DFT results

* ordered Mg₀.₃₇₅Zn₀.₆₂₅O (space group Pm), Pm-type order, 54% pairs of dissimilar atoms: LDA calculated energy band gap 1.7 eV
* TiNbO₄ (space group Cmmm), -2.25% axial strain along [100] at fixed cross-section: PBEsol calculated energy band gap 0.0 eV
* ZnSe (space group F4̄3m), lattice fixed to that of ZnS: HSE06 calculated energy band gap 3.2 eV; vs expt.: unstrained ZnSe (phase not stated): band gap 2.7 eV (300 K, direct; zincblende and wurtzite not distinguished)
* Ba₂Sn₂O₅Te (space group I422), external pressure of 2 GPa: HSE06 calculated energy band gap 0.0 eV
* beta-GaSe (space group P63/mmc), started as P63/mmc: HSE06 calculated energy band gap 1.7 eV; vs expt.: band gap 2.01 eV (295 K, photoluminescence peak)
* In5GaS6, sheet, on the lattice of In5GaSe6: r2SCAN calculated energy band gap 1.5 eV
* ordered InGa₀.₅Al₀.₅O₃ (space group R3), external pressure of 7.5 GPa: PBE0 calculated energy band gap 4.5 eV
* zinc-blende CdTe (space group F4̄3m): HSE06@PBE calculated energy band gap 1.5 eV; vs expt.: band gap 1.43 eV (zincblende, 298 K)
* ordered Ti₀.₅Hf₀.₅SSe (space group P3m1): PBE+D3(BJ) calculated energy band gap 0.0 eV
* CdCl2-type CdBr2 (space group R-3m): PBE+D3(BJ) calculated energy band gap 2.7 eV; vs expt.: band gap 4.5 eV
* ordered Sr₀.₅Ca₀.₅ZrO₃ (space group P4/mmm): PBE calculated energy band gap 3.3 eV
* Mn₂Ni₄PbGa (space group R3̄m): LDA calculated energy band gap 0.0 eV
* ordered Cd₀.₅Zn₀.₅SnO₃ (space group R3), -2.4% (0001) biaxial strain: HSE06@PBE calculated energy band gap 2.8 eV
* InGaO₃ (space group Cm), uniaxial [010] strain of +2%: HSEsol calculated energy band gap 2.7 eV; vs expt.: unstrained InGaO3 (β-Ga2O3 type, C2/m): band gap 3.3 eV (approximate)
* ordered W₀.₅Mo₀.₅SeTe (space group P3m1): GW (G0W0@PBE) (remark: doubtful) calculated energy band gap 1.0 eV
* double perovskite ScBa₂TaO₆, P4/mmm-type order, 100% pairs of dissimilar atoms: HSE06 calculated energy band gap 4.7 eV; vs expt.: ScBa2TaO6 (Fm-3m): band gap 4.66 eV (powder, diffuse reflectance)
* CsAg₂In₂As₃ (space group P4̄m2): PBE calculated energy band gap 0.0 eV
* ZnCdNF (space group P3m1), at 5 GPa: PBEsol calculated energy band gap 0.0 eV
* Sc₂BiAlO₆ (space group R3): PBE0 calculated energy band gap 4.3 eV
* Ga4SeS5, sheet: r2SCAN+D3(BJ) calculated energy band gap 2.5 eV
* CaZrO₂Se (space group P4/mmm): HSE06 calculated energy band gap 3.3 eV
* CaCl₂ (space group R3̄m): LDA calculated energy band gap 4.9 eV; vs expt.: CaCl2 (Pnnm): band gap 10.5 eV (single crystal, XPS and quantum yield)
* InAl2P3 (space group P3m1): PBEsol calculated energy band gap 1.2 eV
* SnCdO2 (space group P4mm): HSE06@PBE calculated energy band gap 1.0 eV